Simulation summary

Experimentally, WS2 (single-layer 2H, P63/mmc) has a hole mass of 0.45 m_e (monolayer, doped, 85 K, ARPES). When 2H-WS2 [P63/mmc] (-1.5% biaxial strain in the (0001) plane) is calculated with LDA (VWN), the hole effective mass (harmonic mean over directions) is 0.752 m_0.
We ran r2SCAN on ottemannite ditin trisulfide and found that its hole effective mass (harmonic mean over directions) is 0.797 m_0.
We ran r2SCAN on GeSiN2O [P21] (+1.5% biaxial strain in the (100) plane) (remark: doubtful) and found that its hole effective mass (harmonic mean over directions) is 5.558 m_0.
We ran RPBE on MgZnSi2N4 [Pc] (+2.4% uniaxial strain along [010]) and found that its hole effective mass (harmonic mean over directions) is 1.161 m_0.
When unstrained ZnS (phase not stated) is measured, the hole mass is 0.57 m_e (average weighted mass). We ran PBEsol on 8H-zinc monosulfide (-2% biaxial strain in the (0001) plane) and found that its hole effective mass (harmonic mean over directions) is 0.416 m_0, its E_strain is 8.283 meV per atom and its mean in-plane stress σ_∥ (positive = tensile) is -3.352 GPa.
When CdMn3Se4 [P3m1] is calculated with optB86b-vdW+U, the hole effective mass (harmonic mean over directions) is 0.246 m_0 and the highest spin magnetic moment among all atomic sites is 4.600 μ_B.
When InGa2Al3N6 [Cm] (+1% uniaxial strain along [001]) is calculated with r2SCAN, the hole effective mass (harmonic mean over directions) is 0.743 m_0, the E_strain is 1.195 meV per atom and the uniaxial normal stress (compression negative) is 3.368 GPa.
We ran PBEsol on Sb2O5 [P21/c] (+0.8% biaxial strain in the (100) plane) (remark: doubtful: this method may have relaxed the cell to another structure than the given one) and found that its hole effective mass (harmonic mean over directions) is 0.843 m_0.
We ran GFN1-xTB (tight binding) on ZrTi3O8 [Cm] and found that its hole effective mass (harmonic mean over directions) is 3.276 m_0.
When SnGeS4 [I-4] (+1.6% uniaxial strain along [100]) is calculated with mBJ (remark: doubtful), the hole effective mass (harmonic mean over directions) is 0.856 m_0.
When AlB3N4 [Imm2] (at 8 GPa) is calculated with PBE+D3(BJ) (remark: doubtful), the hole effective mass (harmonic mean over directions) is 1.157 m_0.
When ScLuO3 [P3m1] is calculated with PBE, the hole effective mass (harmonic mean over directions) is 0.860 m_0.
We ran r²SCAN+D3(BJ) on orthorhombic dibarium silicate (at 1.5 GPa) (remark: doubtful) and found that its hole effective mass (harmonic mean over directions) is 2.849 m_0.
We ran PBEsol on HfZr3O8 [P2] and found that its hole effective mass (harmonic mean over directions) is 2.173 m_0.
When Li3VO4 [Pmn21] is calculated with PBE (remark: doubtful), the hole effective mass (harmonic mean over directions) is 2.896 m_0.
When TiSi3O8 [C2/m] is calculated with r2SCAN, the hole effective mass (harmonic mean over directions) is 1.455 m_0.
When CsRbCl2 [P4/mmm] is calculated with rSCAN (remark: doubtful), the hole effective mass (harmonic mean over directions) is 1.345 m_0.
We ran PBEsol on Al2B3N4P [Imm2] (remark: doubtful) and found that its hole effective mass (harmonic mean over directions) is 0.393 m_0.
We ran PBEsol on InGaAlP3 [Cm] (+1.6% biaxial strain in the (100) plane) and found that its hole effective mass (harmonic mean over directions) is 0.232 m_0, its E_strain is 5.372 meV per atom and its mean in-plane stress σ_∥ (positive = tensile) is 2.489 GPa.
When a 2D form of Sc2Se2Te (-0.75% biaxial strain in its plane) is calculated with GLLB-SC, the hole effective mass (harmonic mean over directions) is 0.351 m_0.
We ran vdW-DF-C09 on BiSeS [C2/m] and found that its hole effective mass (harmonic mean over directions) is 0.517 m_0.
When a 2D form of Al2SeS (+6% biaxial strain in its plane) is calculated with r²SCAN+D4 (remark: doubtful), the hole effective mass (harmonic mean over directions) is 1.861 m_0.
When LiBiO2 [P4mm] is calculated with r2SCAN, the hole effective mass (harmonic mean over directions) is 0.854 m_0.
When Ca3BN3 [P4/mmm] (+1.5% uniaxial strain along [100]) is calculated with PBEsol (remark: doubtful), the hole effective mass (harmonic mean over directions) is 0.618 m_0.